crystal & space group & system & functional & remark & result & experimental value \\
\hline
Bi2Li2O3S & Imm2, orthorhombic & - & MACE-MPA-0+D3(BJ) (machine-learned potential) & without LO-TO splitting & highest optical phonon frequency at Γ 408 cm^-1 & - \\
SSe5Ti3 & P3m1, trigonal & - & rev-vdW-DF2 & - & DOS within ~0.2 eV of EF 0.300 states/eV per atom & - \\
rock-salt PbS & - & - & r²SCAN & - & average electron effective mass 0.17 m_e & electron mass 0.16 m_e (300 K, n-type, 1-17e17 cm-3, apparent Faraday mass assuming spherical energy surfaces, Faraday rotation) \\
Cd4S3SnTe2 & I4mm, tetragonal & - & revPBE & - & theoretical band gap 0.0 eV & - \\
AgCl3Li2 & C2/m, monoclinic & - & GGA-PBE & - & average electron effective mass 0.45 m_e & - \\
ordered Cd0.5Hg0.5Co2O4 & F-43m, cubic & - & CHGNet 0.3.0 (machine-learned potential) & - & vL (polycrystal) 3.686 km/s; transverse sound velocity vt of the polycrystalline aggregate 1.546 km/s; elastic Debye temperature θD 234.0 K & - \\
MoP & P63/mmc, hexagonal & - & RPBE & doubtful & N(EF) 0.459 states/eV per atom & - \\
sulvanite-type Cu3NbS4 & P-43m & - & GGA-PBE & without LO-TO splitting & highest optical phonon frequency at Γ 420 cm^-1 & highest zone-centre phonon 440 cm⁻¹ (infrared reflectivity) \\
ordered In0.75Ga0.25N & Cm, monoclinic & +2.4% biaxial strain in the (001) plane & CHGNet 0.3.0 (machine-learned potential) & - & strain energy 6.375 meV per atom; avg. in-plane stress (+ = tension) 2.881 GPa & - \\
FeLa4Mn3Si4 & Pmm2, orthorhombic & +1.5% biaxial strain in the (001) plane & GGA-PBEsol & - & lattice parameter a 4.094 Å; lattice constant b 8.147 Å; c 7.118 Å; crystal density 6.215 g/cm³; mean NN distance 2.572 Å; minimum first-shell distance around La 3.000 Å & - \\
AuGaO2 & P4/mmm, tetragonal & - & rVV10 & doubtful: the average over energy may be far from the value at the Fermi level itself, and can even change the other way & DOS within ~0.2 eV of EF 0.568 states/eV per atom & - \\
Sn4ZrSe10 & P-3m1 & - & PBE+D3(BJ) & - & theoretical lowest direct bandgap 0.749 eV & - \\
Mo3N2Ti & Imm2, orthorhombic & +1% biaxial strain in the (001) plane & LDA & - & mean atomic volume 12 A^3/atom & - \\
O3SnZn & C2/m, monoclinic & +1.5% shear strain between [100] and [010] & LDA & - & average electron effective mass 0.13 m_e & - \\
CoSi & Fm-3m & - & r²SCAN & - & mean atomic volume 13 A^3/atom & - \\
monoclinic Cu2S3Sn & - & -2% biaxial strain in the (001) plane & PW91 & - & theoretical band gap 0.0 eV & - \\